tetragonal VNi2Si3 (vanadium nickel silicide) (I-42d) / PBEsol / cell volume per atom 13.2 Å³ per atom
UCo2Ni2Sn (Imm2) / PBEsol / cell volume per atom 13.6 Å³ per atom
cubic LiAg2F4 (lithium silver fluoride) (Fd-3m) / PBEsol / cell volume per atom 13.6 Å³ per atom
tetragonal intermetallic Hf2Co2Cu (P4/mbm) / PBEsol / cell volume per atom 14.7 Å³ per atom
orthorhombic intermetallic TaV3Pd4 (Pmm2) / PET-OMat-S (machine-learned potential) / cell volume per atom 15.0 Å³ per atom
Sb4Te3 (R-3m), -2.25% biaxial strain in the (0001) plane / r²SCAN+D3(BJ) / cell volume per atom 31.6 Å³ per atom [experiment: unstrained Sb4Te3 (R-3m): volume 31.50 Å³/atom (293 K, diffraction)]
monoclinic ordered Hg0.5Zn0.5Se0.5Te0.5 (Cc) / PBEsol / cell volume per atom 28.0 Å³ per atom
trigonal CdS (cadmium sulfide) (P3m1) / SevenNet-l3i5 (machine-learned potential) / cell volume per atom 26.2 Å³ per atom [experiment: CdS (F-43m): volume 24.81 Å³/atom (diffraction)]
cubic PbNbS3 (lead niobium sulfide) (Pm-3m) / r²SCAN / cell volume per atom 22.5 Å³ per atom
Co2PdFe9 (P4/mmm) / r²SCAN / cell volume per atom 11.9 Å³ per atom
Ag2BiGaSe4 (P-1), P-1 order / PBEsol / cell volume per atom 25.6 Å³ per atom
orthorhombic AuCuS (gold copper sulfide) (Cmcm) / MACE-MPA-0 (machine-learned potential) / cell volume per atom 19.2 Å³ per atom
orthorhombic V2W3O12 (vanadium tungsten oxide) (Pbcn) / r²SCAN+D3(BJ)-ATM / cell volume per atom 16.5 Å³ per atom
trigonal intermetallic Ni2Au3CuSn6 (P-31c) / r²SCAN / cell volume per atom 19.9 Å³ per atom
monoclinic C8H18N4O6 (P2_1/c) / PET-OMAD-S+D3(BJ) (machine-learned potential) / cell volume per atom 8.0 Å³ per atom [experiment: volume 8.67 Å³/atom (100 K, diffraction)]
trigonal intermetallic IrCu4Ag (P3m1) / HISS / cell volume per atom 13.4 Å³ per atom
orthorhombic CoPtNiSi3 (cobalt platinum nickel silicide) (Pmm2), -3.6% uniaxial strain parallel to [100] / r²SCAN / cell volume per atom 13.5 Å³ per atom
monoclinic LaMoN3 (lanthanum molybdenum nitride) (P2_1/m), +1% biaxial strain parallel to (001) / r²SCAN / cell volume per atom 17.0 Å³ per atom
W5Mo4 (I4/mmm), +1.5% uniaxial strain along [110] / EAM (force field) / cell volume per atom 15.9 Å³ per atom
triclinic ordered CuSn0.5Si0.5Cl6 (P-1) / PBEsol / cell volume per atom 25.8 Å³ per atom
face-centered cubic Ti / EAM (force field) / cell volume per atom 17.9 Å³ per atom [experiment: Ti (P63/mmc): volume 17.66 Å³/atom (diffraction)]
tetragonal intermetallic Ti2NbAl5 (I4/mmm) / TM / cell volume per atom 15.7 Å³ per atom
monoclinic Bi2AlS4I (C2/m) / PET-MAD-S 1.6 (machine-learned potential) / cell volume per atom 26.1 Å³ per atom
rhombohedral MgSnBr6 (magnesium tin bromide) (R-3) / HSE06 / cell volume per atom 29.2 Å³ per atom
orthorhombic Hf3GeO (Cmcm) / r²SCAN / cell volume per atom 16.0 Å³ per atom
α-tetrathiafulvalene (C6H4S4) (P21/c), +0.5% biaxial strain in the (001) plane / r²SCAN+D4 / cell volume per atom 13.8 Å³ per atom [experiment: unstrained C6H4S4 (P21/c): volume 14.38 Å³/atom (290 K, diffraction)]
ReB3 (R-3m), -1.5% biaxial strain in the (0001) plane / PBEsol / cell volume per atom 8.9 Å³ per atom
trigonal Mg3Mn3Se2Te4 (P3m1) / PBEsol / cell volume per atom 29.5 Å³ per atom
orthorhombic BaAu2P4 (barium gold phosphide) (Fddd), at 4 gigapascals / PBEsol / cell volume per atom 20.6 Å³ per atom [experiment: BaAu2P4 (Fddd) at ambient pressure: volume 22.54 Å³/atom (293 K, diffraction)]
triclinic Sn6H16O4P2 (P-1) / rVV10 (remark: doubtful: it relaxed to a cell whose proportions differ from the given one's by over 8%) / cell volume per atom 15.0 Å³ per atom
cubic intermetallic RhSn2 (Fm-3m) / PBEsol / cell volume per atom 21.0 Å³ per atom [experiment: RhSn2 (I4/mcm): volume 19.37 Å³/atom (diffraction)]
orthorhombic Y4BiSb3 (yttrium bismuth antimonide) (Cmmm), at 1 gigapascals / r²SCAN / cell volume per atom 29.9 Å³ per atom